crystal	symmetry	case	method	remark	result	observed
Li₂BaMnV₂O₈	P3̄	neutral vanadium-on-Li antisite, 42-atom supercell, referenced to the pure elements	DFT (PBEsol)	-	E_f 2.88 eV	-
5H-CaAlSi	P-6m2	Ti substituting for Ca (site 3 of 3), 1 in 15	PET-OMat-S (machine-learned potential)	-	ΔE_sub 1.30 eV	-
Sc₂Ni₂Si	Immm	-	hybrid DFT (HSE06)	doubtful: it includes the strain energy of another functional's geometry	ΔH_f -0.75 eV/atom	-
Al₇P₂As₅	Imm2	neutral missing As atom (site 3 of 3), 28-site supercell	DFT (r2SCAN)	-	total spin magnetic moment of the cell 1 μ_B; maximum local spin moment 0.102 μ_B	-
Mn₂SCl₂	C2/m	-	DD-RSH-CAM	-	calculated largest gap near E_F 5.164 eV; calculated E_LUMO − E_HOMO 5.164 eV; maximum local spin moment 4.646 μ_B	-
Pb₃S₂Se	Immm	-	DFT (PBEsol)	-	ΔH_f -0.55 eV/atom	-
3R-silver indium oxide	-	-	hybrid DFT (HSE06)	-	calculated largest gap near E_F 1.644 eV; calculated E_LUMO − E_HOMO 1.644 eV	optical gap = 1.9 eV (optical onset)
RhCo2Ni3Al6	P4mm	Fe substituting for Rh, 1 in 4	DFT (r2SCAN)	-	electronic DOS in a window of about ±0.4 eV centered on the Fermi energy 0.381 states/eV per atom; near-E_F spin polarization 7.39 %; maximum local spin moment 0.710 μ_B	-
Li4Ba2Cd4SiGe3	Cm	-	OFR2	doubtful: it includes the strain energy of another functional's geometry	ΔH_f -0.42 eV/atom	-
ordered Ag₂Si₀.₅Ge₀.₅S₃	Cm	-	PET-OMAD-S (machine-learned potential)	-	Voigt–Reuss–Hill shear modulus 15.74 GPa; VRH Young's modulus 43.43 GPa; maximum zone-centre phonon frequency ω_max of the modelled cell 546.3 cm-1; formation energy referenced to the Cmc21 phases of Ag₂GeS₃ and Ag₂SiS₃ -0.149 meV atom⁻¹; polycrystalline Poisson's ratio ν (Hill average) 0.380; longitudinal sound velocity v_l (polycrystalline) 4.129 km s⁻¹	-
Fe₆Co₃PtNi₂	P4/mmm	substitutional Pd impurity at the Ni site, Pd doping level: 25%	DFT (PBEsol)	-	cell length a 2.653 angstrom; c-axis lattice parameter 19.74 angstrom; avg. dopant–NN distance (12 neighbors) 2.605 angstrom; change in cell volume per atom 1.678 %	-
Ba2HfSe4	I4/mmm	(100) surface, 12.8 Å film	r²SCAN+D3(BJ)	-	calculated band gap 1.00 eV	-
C15 NbCr₂	-	substitutional Pd impurity at the Cr site, substitution level 1/16	DFT (PBEsol)	-	electronic DOS in a window of about ±0.4 eV centered on the Fermi energy 1.132 states/eV per atom	-
Ta₂RuCo₃Ni₂	Cmmm	-	rev-vdW-DF2	-	net spin moment 0.25 μ_B/atom	-
B2 CoFe	Pm-3m	Ti substituting for Co, 1 in 16	optPBE-vdW	doubtful: it includes the strain energy of another functional's geometry	ΔE_sub -0.35 eV	-
Hf₃IrAu₂Al₃	P6̄2m	(101̄0) facet, 17.3-Å-thick slab	HISS	doubtful: it includes the strain energy of another functional's geometry	E_surf 2.09 J/m^2	-